| compound | symmetry | case | method | remark | result | experiment |
|---|---|---|---|---|---|---|
| SnTiSi2O8 | P3 | P3 ordering, 50% unlike pairs | DFT (r2SCAN) | doubtful: it includes the strain energy of another functional's geometry | configurational energy relative to the ordered P3 structure containing 25% unlike pairs -8.416 meV per atom | - |
| chalcopyrite BeGeP2 | - | uniaxial strain ∥ [001]: +1.5% | DFT (PBEsol) | - | mean atomic volume 18 Å^3/atom | - |
| TlZnYC2 | P-4m2 | fixed ScZnTlC2 cell | DFT (r2SCAN) | - | computed VBM–CBM gap 0.0 eV | - |
| NbW3GeSi7 | I4mm | - | DFT (PBEsol) | - | density of states within about 0.4 eV of the Fermi energy 0.231 states/eV per atom | - |
| Sn3ZnO4 | Pmm2 | +2% biaxial strain in the (001) plane | PBE+D3(BJ) | - | computed VBM–CBM gap 0.8 eV | - |
| MnCdS2 | P3m1 | - | SevenNet-0 (machine-learned potential) | not the ground state | mean atomic volume 24 Å^3/atom | - |
| antifluorite Li2Te | Fm-3m | - | revPBE+D3 | - | mean atomic volume 22 Å^3/atom | volume 22.93 Å³/atom (diffraction) |
| rock-salt gallium nitride | Fm-3m | - | MACE-MPA-0 (machine-learned potential) | without LO-TO splitting | ω_max(Γ) 137 cm⁻¹ | GaN (F-43m): highest zone-centre phonon 552 cm⁻¹ |